First-principles data

* GeBiTe3 (P-31m): MACE-MPA-0+D3(BJ) (machine-learned potential) shear modulus (Hill average) 15.29 GPa, Young's modulus (Hill average) 39.65 GPa, elastic constant C11 60.79 GPa, elastic constant C12 18.99 GPa, elastic constant C13 22.83 GPa, elastic constant C33 43.94 GPa
* Ag2HfMgTe4 (I-42m): r²SCAN (remark: doubtful) mean electron effective mass 0.74 m_e
* Nb4ZnC2S (P-6m2): GGA-PBEsol volume 13.8 Å³/atom
* InGaSb2 (P3m1): r²SCAN lattice constant a 4.491 Å, lattice constant c 22.03 Å, density 5.540 g/cm³, mean distance to the nearest neighbour 2.721 Å
* In (I4/mmm): LDA density of states within about 0.2 eV of the Fermi level 0.437 states/eV per atom, mean Fermi velocity 14.90 10⁵ m/s, Drude plasma energy (mean over directions) 10.20 eV, Drude plasma energy (in the basal plane) 10.11 eV, Drude plasma energy (along c) 10.36 eV, resistivity times mean free path, ρλ (mean over directions) 7.583 10⁻¹⁶ Ω m²; vs experiment: plasma energy 10.9 eV (unrestricted Drude plus two-Lorentz fit)
* Zn6S2Te3Se (Cm): PET-MAD-S 1.6 (machine-learned potential) bulk modulus 56 GPa
* BW2 (I4/mcm): r²SCAN density of states within about 0.4 eV of the Fermi level 0.506 states/eV per atom
* FeGa12Ru3 (Amm2), under biaxial strain of +2.4% in the (001) plane: HSE06 volume 17.6 Å³/atom
* Ti2Au (I4/mmm): MS-B86bl volume 17.0 Å³/atom
* STeZn2 (P-4m2): GGA-PBEsol volume 23.3 Å³/atom
* AgAsNa2Te4 (I-4): r2SCAN+D3(BJ) formation energy -0.37 eV/atom
* CoCu2Sn2 (P-6m2): HSE12s computed band gap 0.00 eV
* BiCu4In4Sb3 (P-43m): GGA-PBEsol (remark: doubtful) density of states within about 0.4 eV of the Fermi level 0.484 states/eV per atom
* Al3Rh2Ta (P4mm): r²SCAN (remark: doubtful: the average over energy may be far from the value at the Fermi level itself, and can even change the other way) density of states within about 0.2 eV of the Fermi level 0.449 states/eV per atom
* ZrNbRe2 (P4/mmm), +2.25% shear strain between [100] and [001]: PBEsol+SOC density of states within about 0.2 eV of the Fermi level 0.605 states/eV per atom, mean Fermi velocity 5.134 10⁵ m/s
* hafnon (HfO4Si): r2SCAN+D3(BJ)-ATM computed band gap 6.02 eV; vs experiment: HfO4Si (amorphous): band gap 6.0 eV
* CuPd5Ti2 (I4/mmm): EAM (force field) elastic Debye temperature 265.9 K
* In2SSn2Te4 (P-3m1): LDA volume 28.5 Å³/atom
* CdS4Zn3 (R3m), 0.5 GPa: HSE12 volume 21.0 Å³/atom
* TeZn, [001], [110] shear strain component = +4.5%: PBEsol+U (remark: doubtful) mean electronic relative permittivity 8.888, long-wavelength refractive index (mean over directions) 2.981; vs experiment: unstrained TeZn (F-43m): electronic permittivity 7.28 (300 K); unstrained TeZn (cubic (-43m), F-43m): refractive index 2.91 (at 700 nm)
* Al2Ga2InSb5 (I-4m2): HSE06 computed smallest direct gap 0.997 eV
* Co2MgScY (I-4m2): SevenNet-0 (machine-learned potential) elastic constant C44 19.61 GPa, Poisson's ratio (Hill average) 0.378, longitudinal speed of sound in a polycrystal 5.075 km/s, transverse speed of sound in a polycrystal 2.248 km/s, elastic Debye temperature 284.6 K
* AlAs4Ga3 (P-43m), in the Ga3AlP4 lattice: r²SCAN mean distance to the nearest neighbour 2.362 Å, mean distance from the As site to its 4 nearest neighbours 2.363 Å
* CdPtW (P4/nmm), under biaxial strain of +3% in the (001) plane: HSE06 computed band gap 0.00 eV